hexagonal YMnO3 (P6_3cm), cell and ions relaxed in r2SCAN+U / PBEsol with its own U and V / spin moment of Mn: 3.33 μB [measured: ordered moment = 3.24 μB (hexagonal, for Mn, 6 K, neutron powder diffraction)]
SrBi2O6 (P-31m) / LAK / lattice constant a: 5.631 Å / lattice constant c: 5.340 Å [measured: a = 5.541, c = 5.34 Å (diffraction)]
bcc W / optB88-vdW / longitudinal speed of sound: 5.13 km/s / transverse speed of sound: 2.76 km/s / Debye temperature: 363 K [measured: longitudinal speed of sound = 5180 m/s, or 5.18 km/s (298 K, annealed), transverse speed of sound = 2840 m/s (bcc), Debye temperature = 400 K (calorimetric, low-temperature limit)]
pyrite-type ZnS2 / BLYP / formation energy: -0.34 eV per atom